With PET-MAD-S 1.6 (machine-learned potential), we obtain for D022 niobium trialuminide an atomic volume of 15.8 Å^3/atom.
Calculations on α-PbO2-type tin(IV) oxide (-2.25% uniaxial deformation along [100]) with DFT (r2SCAN) yield an atomic volume of 11.8 Å^3/atom. As measured, unstrained SnO2 (P42/mnm) has a volume of 11.92 Å³/atom (diffraction).
With r2SCAN+rVV10, we obtain for LaZnSbS (P4/nmm) an atomic volume of 25.0 Å^3/atom.
Calculations on Bi2 Sb2 Se3 Te3 (R3m) (+2% uniaxial deformation along [1-100]) with SevenNet-l3i5+D3(BJ) (machine-learned potential) yield an atomic volume of 29.7 Å^3/atom.
Calculations on Al1 As2 B4 N3 (Cm) (external pressure of 2 GPa) with r2SCAN+D3(BJ) yield an atomic volume of 12.6 Å^3/atom.
Calculations on Cr3 Fe3 Sn2 (Amm2) with DFT (PBEsol) yield an atomic volume of 13.5 Å^3/atom.
With DFT (PBEsol), we obtain for Hf1 Nb1 Si4 Ti2 (Pmmm) (biaxial ε<sub>∥</sub> = +1.5%, (100) plane) an atomic volume of 15.5 Å^3/atom.
With DFT (PBE), we obtain for Ag1 Ga1 (R-3m) an atomic volume of 17.8 Å^3/atom. In the lab, Ag1 Ga1 (Pm-3m) shows a volume of 15.94 Å³/atom (diffraction).
Calculations on Bi1 Sb1 Te3 (C2/m) (ordered, space group C2/m, 56% unlike pairs) with PBEsol+D3(BJ) yield an atomic volume of 30.9 Å^3/atom.
Calculations on Co7 Ge6 Zr4 (Im-3m) (+0.5% uniaxial deformation along [001]) with revPBE yield an atomic volume of 14.7 Å^3/atom.
With DFT (PBEsol), we obtain for Ag9 Au1 In2 (Cmmm) (-0.8% uniaxial deformation along [100]) an atomic volume of 17.3 Å^3/atom.
Calculations on L12 Cu<sub>3</sub>Ag (biaxial ε<sub>∥</sub> = +2%, (001) plane) with TPSS yield an atomic volume of 13.0 Å^3/atom.
With DFT (PBEsol), we obtain for Ge1 Si1 W1 (Cm) (-0.8% uniaxial deformation along [001]) an atomic volume of 14.1 Å^3/atom.
With DFT (PBEsol), we obtain for Ni1 Ru5 (P-6m2) an atomic volume of 12.9 Å^3/atom.
With DFT-LDA, we obtain for Cr1 O3 Pb1 (Pm-3m) (remark: not the ground state) an atomic volume of 11.0 Å^3/atom.
Calculations on Cr1 O6 Te1 (P4mm) (external pressure of 5 GPa) with DFT (PBEsol) yield an atomic volume of 12.5 Å^3/atom.